Simulation summary

Formula & Space group & Case & Theory & Remark & Result & measured \\
\hline
Na₄CuPdF₈ & P-1, #2 & (100) in-plane biaxial strain of -1.6% & MACE-MPA-0 (machine-learned potential) & - & energy relative to the unstrained cell 1.223 meV/atom; mean in-plane stress, positive in tension -0.887 GPa & - \\
CoAl & C2/m, #12 & magnetic ordering: ferromagnetic & GGA-PBEsol & doubtful: it includes the strain energy of another functional's geometry & formation energy -0.3 eV per atom & CoAl (ξ): formation enthalpy -110 kJ/mol \\
HfZrTiO6 & P3m1 & - & mBJ & doubtful & electron effective mass 2.70 electron masses & - \\
TaNbMo₄ & F-43m, #216 & - & GGA-PBEsol & - & density of states within about 0.2 eV of the Fermi level 1.154 states/eV per atom & - \\
HfNb3N4 & C2/c & - & PW91 & - & density of states within about 0.4 eV of the Fermi level 0.308 states/eV per atom & - \\
HfSnSi₂O₈ & I-4m2, #119 & - & LAK & - & hole mass (harmonic mean over directions) 2.232 m_e & - \\
W₃MoS₈ & Imm2, #44 & - & HSE & - & calculated smallest direct gap 2.095 eV & Mo0.25W0.75S2 (alloy, P63/mmc): optical gap 1.9 eV (1 layer, reflectance contrast at room temperature) \\
Ba₂SrSn₃O₉ & P4/mmm, #123 & (001) in-plane biaxial strain of +1.5% & GGA-PBEsol & - & lattice constant a 4.166 Å; lattice constant c 12.21 Å; density 6.757 g/cm³; mean distance to the nearest neighbour 2.227 Å; shortest distance from Ba to its first shell of neighbours 2.929 Å; longest distance from Ba to its first shell of neighbours 2.946 Å & - \\
GaInAs2 & P4/mmm & - & GGA-PBE & - & density of states within about 0.2 eV of the Fermi level 0.403 states/eV per atom; mean Fermi velocity 8.434 10⁵ m/s & - \\
CoAgCu₂Al₆ & P3m1, #156 & uniaxial strain ∥ [0001]: -0.8% & GGA-PBEsol & - & lattice constant a 4.144 Å; lattice constant c 9.937 Å; density 5.122 g/cm³; mean distance to the nearest neighbour 2.412 Å; shortest distance from Cu to its first shell of neighbours 2.408 Å; longest distance from Cu to its first shell of neighbours 2.852 Å & - \\
In₂Al₃BN₆ & Cm, #8 & constrained to the Ga₂Al₃BN₆ lattice & DFT-LDA & - & electron effective mass 0.35 electron masses & - \\
W₄S₃Se₅ & P3m1, #156 & uniaxial strain ∥ [0001]: +1.5% & MACE-MPA-0+D3(BJ) (machine-learned potential) & - & volume 20 Å³ per atom & - \\
CdSnSeTe & R3m, #160 & - & GGA-PBE & - & volume 29 Å³ per atom & - \\
Bi₇AsSe₄ & P3m1, #156 & - & r²SCAN+rVV10 & doubtful: it includes the strain energy of another functional's geometry & formation energy -0.2 eV per atom & - \\
In₂SSe₂ & P-3m1, #164 & (0001) in-plane biaxial strain of -1% & r²SCAN+D3(BJ) & - & energy relative to the unstrained cell 2.153 meV/atom; mean in-plane stress, positive in tension -1.376 GPa & - \\
half-Heusler YPtBi & - & - & GGA-PBE & - & shear modulus (Hill average) 40.76 GPa; Young's modulus (Hill average) 106.0 GPa; elastic constant C11 142.4 GPa; elastic constant C12 61.48 GPa; elastic constant C44 40.95 GPa; Poisson's ratio (Hill average) 0.300 & - \\
AlGaAsP & Pmm2 & +1.2% biaxial strain in the (010) plane & r²SCAN+rVV10 & doubtful & electron effective mass 0.35 electron masses & - \\
Al5P2As2Sb & I-4m2 & - & PET-OMAD-S (machine-learned potential) & - & formation energy -0.4 eV per atom & - \\
HgZnSe₂ & R3m, #160 & (0001) in-plane biaxial strain of -2% & GGA-PBEsol & without LO-TO splitting & highest zone-center phonon 214 cm⁻¹ & - \\
Na₃NbO₈ & I-42m, #121 & - & GGA-PBEsol & without LO-TO splitting & highest zone-center phonon 904 cm⁻¹ & - \\
TiNbAlC & P-3m1, #164 & uniaxial strain ∥ [0001]: -1.5% & r²SCAN & - & density of states within about 0.4 eV of the Fermi level 0.340 states/eV per atom; energy relative to the unstrained cell 2.645 meV/atom; uniaxial stress, positive in tension -3.885 GPa & - \\
Na₃SbS₄ & P-42₁c, #114 & at p = 3 GPa & DFT-LDA & - & lattice constant a 6.778 Å; lattice constant c 6.821 Å; density 3.381 g/cm³; mean distance to the nearest neighbour 2.511 Å; mean distance from the Sb site to its 4 nearest neighbours 2.341 Å & - \\
Sb₆SeTe₈ & Cm, #8 & - & vdW-DF-C09 & doubtful: it includes the strain energy of another functional's geometry & formation energy -0.1 eV per atom & - \\
Hf3Nb3CrN7 & Cm & -1.5% biaxial strain in the (010) plane & SevenNet-0 (machine-learned potential) & - & energy relative to the unstrained cell 5.717 meV/atom; mean in-plane stress, positive in tension -5.369 GPa & - \\